DFT results

When H4MnAs3NS6 (space group #146) (+2.25% biaxial strain in the (0001) plane) is calculated with PBEsol, the volume is 17.4 Å³/atom. In experiments on unstrained H4MnAs3NS6 (R3), the volume is 17.63 Å³/atom (93 K, diffraction).
We ran r2SCAN+D3(BJ) on C32H16O6 (space group #14) (at 1 GPa) and found that its volume is 9.4 Å³/atom. Measurements on C32H16O6 (P21/c) at ambient pressure find a volume of 10.56 Å³/atom (diffraction).
We ran PBEsol on Ca3HfTiO7 (space group #107) and found that its volume is 12.9 Å³/atom.
When B2 IrAl (space group #221) (at 12 GPa) is calculated with MACE-MPA-0 (machine-learned potential), the volume is 13.1 Å³/atom.
When MgB2O4 (space group #87) is calculated with MACE-MPA-0 (machine-learned potential), the volume is 10.2 Å³/atom.
We ran PBEsol on Fe3Co2PtNi2 (space group Fmmm) and found that its volume is 11.4 Å³/atom.
We ran HSE06+D3 on CS2 (space group #205) and found that its volume is 30.7 Å³/atom.
We ran SevenNet-0 (machine-learned potential) on LiAuF2 (space group R-3m) and found that its volume is 12.5 Å³/atom.
We ran MACE-MPA-0 (machine-learned potential) on Pt2Ge3Se5 (space group #166) (at 3 GPa) and found that its volume is 20.2 Å³/atom.
We ran HISS on hexagonal Pd2Si (+2% biaxial strain in the (10-10) plane) and found that its volume is 14.0 Å³/atom. When unstrained Pd2Si (P-62m) is measured, the volume is 13.94 Å³/atom (diffraction).
We ran r2SCAN on Al3B4N7 (space group #160) (+0.5% uniaxial strain along [11-20]) and found that its volume is 7.9 Å³/atom.
We ran PET-OMat-S (machine-learned potential) on ZrTiV3Co (space group #160) and found that its volume is 15.1 Å³/atom.
When CI4 (space group #121) is calculated with rev-vdW-DF2, the volume is 35.9 Å³/atom.
We ran PET-OMat-S (machine-learned potential) on AcLaTl2Te3Se (space group #12) (+1% biaxial strain in the (001) plane) and found that its volume is 39.0 Å³/atom.
We ran PBEsol on B1 CdO (-0.8% biaxial strain in the (001) plane) and found that its volume is 12.8 Å³/atom. In experiments on unstrained CdO (Fm-3m), the volume is 12.95 Å³/atom (diffraction).
When Zr4Ti4CuAg3 (space group #107) is calculated with r2SCAN, the volume is 18.7 Å³/atom.